DFT results

RbMgAsBr6 (P312) / r2SCAN / atomic volume: 35.3 Å³ per atom
L12 TaIr3 (Pm-3m), at 4 GPa / HISS / atomic volume: 14.4 Å³ per atom [measured: TaIr3 (Pm-3m) at ambient pressure: volume 14.67 Å³/atom (diffraction)]